DFT results

formula & symmetry & system & lab value & theory & cell volume per atom [Å³/atom] \\
\hline
hexagonal PtO (platinous oxide) & P6$_3$mc, no. 186 & - & PtO (P42/mmc): volume 12.34 Å³/atom (diffraction) & OFR2 & 12.0 \\
pyrochlore bismuth iridate & - & -0.75% biaxial strain in the (111) plane & - & r2SCAN & 12.5 \\
UAs & Fm-3m & - & volume 23.96 Å³/atom (diffraction) & PBEsol & 23.0 \\
monoclinic Mo$_3$S$_2$Se$_4$ & Cm, no. 8 & - & - & rev-vdW-DF2 & 19.5 \\
tetragonal Pb$_4$CdS$_3$Se$_2$ & I4/mmm, no. 139 & -1.2% uniaxial strain along [001] & - & PBEsol & 25.7 \\
tetragonal hafnium rhodium indium silicide (HfRh$_4$In$_2$Si) & P4/mmm, no. 123 & - & - & MACE-MPA-0 (machine-learned potential) & 15.9 \\
monoclinic indium cobalt iodide (InCoI$_3$) & C2/m, no. 12 & - & - & rev-vdW-DF2 & 36.8 \\
tetragonal intermetallic Ta$_2$AuAl & I4/mmm, no. 139 & - & - & r2SCAN & 16.8 \\
rhombohedral Cd$_6$BeS$_3$Te$_4$ & R3m, no. 160 & - & - & r2SCAN & 29.1 \\
orthorhombic intermetallic Ta$_4$VPd & Amm2, no. 38 & +3% uniaxial strain along [100] & - & r2SCAN & 16.8 \\
AlSiGe2C3N & Pm & - & - & PET-MAD-S 1.6+D3(BJ) (machine-learned potential) & 11.1 \\
orthorhombic aluminum iridium chromium oxide (Al$_2$IrCrO$_8$) & Cmmm, no. 65 & - & - & PBEsol & 9.5 \\
rhombohedral HgIn$_4$As$_4$Se & R3m, no. 160 & - & - & vdW-DF2 & 32.8 \\
BaSr3O4 & Pm-3m & - & - & PBEsol & 17.9 \\
monoclinic PbTiGe$_2$O$_7$ & C2, no. 5 & - & - & HSE06 & 13.0 \\
wurtzite zinc monoselenide & P6$_3$mc, no. 186 & +3% uniaxial strain along [11-20] & unstrained ZnSe (P63mc): volume 22.39 Å³/atom (diffraction) & PET-MAD-S 1.6 (machine-learned potential) & 23.1 \\
orthorhombic zirconium iridium silicide (Zr$_2$IrSi$_2$) & Immm, no. 71 & - & - & r2SCAN & 16.7 \\
monoclinic Sn$_2$CdO$_2$I$_2$ & C2/m, no. 12 & - & - & vdW-DF-cx & 24.1 \\
orthorhombic intermetallic Sr$_2$Rh$_2$Ru & Immm, no. 71 & - & - & PBEsol & 21.8 \\
monoclinic Mg$_4$HgPbSe$_4$Te$_2$ & Cm, no. 8 & -3% biaxial strain in the (010) plane & - & r2SCAN & 29.9 \\
Ca2TaIr4Si3 & P-4m2 & - & - & PBEsol & 17.3 \\
bcc elemental antimony & - & at 1 GPa & Sb (R-3m) at ambient pressure: volume 30.21 Å³/atom (299 K, diffraction) & PBEsol & 25.6 \\
orthorhombic HfZr$_7$N$_8$O$_4$ & Imm2, no. 44 & - & - & PBEsol & 17.5 \\
orthorhombic Ag$_2$SiSeTe$_2$ & Cmc2$_1$, no. 36 & +0.8% biaxial strain in the (100) plane & - & PBEsol & 27.6 \\